First-principles data

Within PET-MAD-S 1.6 (machine-learned potential), Ta2O5 (space group Pbam) is found to have a volume per atom of 17.7 Å³ per atom. When Ta2O5 (Pmmm) is measured, the volume is 12.73 Å³/atom (diffraction). Within r2SCAN+rVV10, As1 Ge1 H1 Na2 (space group P2_1/m) is found to have a theoretical lowest direct bandgap of 0.949 eV. Within r2SCAN, Mo2Si (molybdenum silicide) (space group P-31m) (-1.5% (0001) biaxial strain) is found to have an electronic density of states near the Fermi level (within about 0.2 eV) of 0.415 states/eV per atom, an energy relative to the unstrained structure of 4.216 meV/atom and a mean in-plane stress (negative in compression) of -2.374 GPa. Within LAK, C1 Se2 (space group Pa-3) (remark: doubtful: it includes the strain energy of another functional's geometry) is found to have an energy relative to the Pnma phase of 2.05 meV/atom. C1 Ge1 La1 Zn2 (space group Cmcm) (-0.8% (001) biaxial strain) was studied in PET-MAD-S 1.6 (machine-learned potential), where its volume per atom equals 17.2 Å³ per atom. Within PBEsol, Ru3Ni2Si5 (space group R-3m) is found to have a volume per atom of 12.0 Å³ per atom. Within LDA, RhSn2 (space group Cmce) (-1% biaxial strain in the (010) plane) is found to have a theoretical energy gap of 0.00 eV. Experiment gives unstrained RhSn2 (C16, I4/mcm) a band gap of 0 eV (a metal, no gap). Within HSE06, Be4 Cd1 S2 Se3 (space group I-4m2) is found to have a theoretical lowest direct bandgap of 3.117 eV. YSc6InN8 (yttrium scandium indium nitride) (space group C2/m) (+1% (001) biaxial strain) was studied in r2SCAN, where its lattice parameter a equals 10.36 Å, its lattice parameter b equals 4.643 Å, its lattice parameter c equals 9.102 Å, its density equals 4.970 g cm⁻³, its mean nearest-neighbor separation equals 2.250 Å and its min. In–1NN distance equals 2.247 Å. Within PBEsol, Nb3Ru2Mo2 (space group R-3m) is found to have a volume per atom of 15.6 Å³ per atom. Cd3HgTe4 (space group R3m) was studied in PET-OMAD-S (machine-learned potential), where its volume per atom equals 34.4 Å³ per atom. Within HISS, C18H14O2S2 (space group P-1) (4 GPa) is found to have a theoretical lowest direct bandgap of 1.628 eV. Ag2 As1 Mn2 S6 (space group C2/c) was studied in r2SCAN, where its electronic density of states near the Fermi level (within about 0.4 eV) equals 0.319 states/eV per atom and its spin polarization near the Fermi level equals 93.01 %. Within AM05, Ag1 K5 O2 Po1 (space group P4/mmm) is found to have a volume per atom of 30.8 Å³ per atom. As1 Mg2 P3 Pb2 (space group C2) was studied in HSE06, where its ΔE_f equals -0.19 eV/atom. Within r2SCAN, Al1 K1 S1 Te1 (space group I2_12_12_1) (remark: doubtful) is found to have a hole effective mass m_h* harmonically averaged over directions of 0.748 m_0. Na3RhO4 (space group I4/mmm) was studied in MACE-MPA-0 (machine-learned potential), where its lowest ω_opt(Γ) (< 0 if imaginary) equals -107.2 cm^-1. Co3PdNi4 (space group C2/m) (-2% biaxial strain in the (100) plane) was studied in SevenNet-0 (machine-learned potential), where its volume per atom equals 11.3 Å³ per atom. Within HSE06+D3, Cl7 In1 Se1 (space group P1) (2 GPa) is found to have a theoretical energy gap of 4.21 eV. Within SevenNet-0 (machine-learned potential), cubic Pt3Al is found to have a volume per atom of 15.1 Å³ per atom. Within r2SCAN, the Y-Ir compound Y3Ir (space group Cmcm) is found to have a volume per atom of 27.2 Å³ per atom. alpha-SnSe (under uniaxial strain of +1.5% in the [001] direction) was studied in r2SCAN+rVV10, where its hole effective mass m_h* harmonically averaged over directions equals 0.335 m_0, its energy relative to the unstrained structure equals 0.307 meV/atom and its axial stress under uniaxial loading (tensile positive) equals 0.258 GPa. As measured, unstrained SnSe (orthorhombic, Pnma) has a hole mass of 0.15 m_e (density-of-states). the Mn-Ni-Pd-Cu compound MnNi2Pd2Cu3 (space group P4mm) was studied in PBEsol+DMFT, where its maximum PM-phase persistent d-shell moment equals 3.675 μB and its instantaneous d-shell moment (maximum over sites) equals 3.806 μB. the Ti-Rh compound TiRh3 (space group Pm-3m) was studied in LDA, where its mean magnitude of the group velocity on the Fermi surface equals 3.953 10⁵ m/s. H2 K2 Te1 (space group C2/c) was studied in PBEsol+D3(BJ), where its theoretical lowest direct bandgap equals 3.450 eV. Within HSE06, the Au-Ag-In-Sn compound Au3AgIn3Sn2 (space group C222_1) is found to have an electronic density of states near the Fermi level (within about 0.4 eV) of 0.325 states/eV per atom. Ti2GaN (space group P63/mmc) (+1.5% uniaxial strain along [0001]) was studied in TASK, where its electronic density of states near the Fermi level (within about 0.2 eV) equals 0.373 states/eV per atom. Within r2SCAN, TiPtRu2Si4 (titanium platinum ruthenium silicide) (space group Pm) is found to have an electronic density of states near the Fermi level (within about 0.2 eV) of 0.202 states/eV per atom. α-NbO2 (space group I4_1/a) ([001]–[110] shear strain: +1.2%) was studied in MACE-MPA-0 (machine-learned potential), where its energy relative to the unstrained structure equals 0.390 meV/atom and its shear stress equals 0.851 GPa. GaAl3P4 (gallium aluminum phosphide) (space group Pmm2) (-1.5% (100) biaxial strain) was studied in SevenNet-0+D3(BJ) (machine-learned potential), where its energy relative to the unstrained structure equals 3.929 meV/atom and its mean in-plane stress (negative in compression) equals -2.122 GPa. Within MS2, Ba2CuO3 (barium copper oxide) (space group Immm) is found to have an electronic density of states near the Fermi level (within about 0.2 eV) of 0.114 states/eV per atom. Cs2Se5 (space group C2/m) was studied in PBEsol, where its volume per atom equals 32.6 Å³ per atom.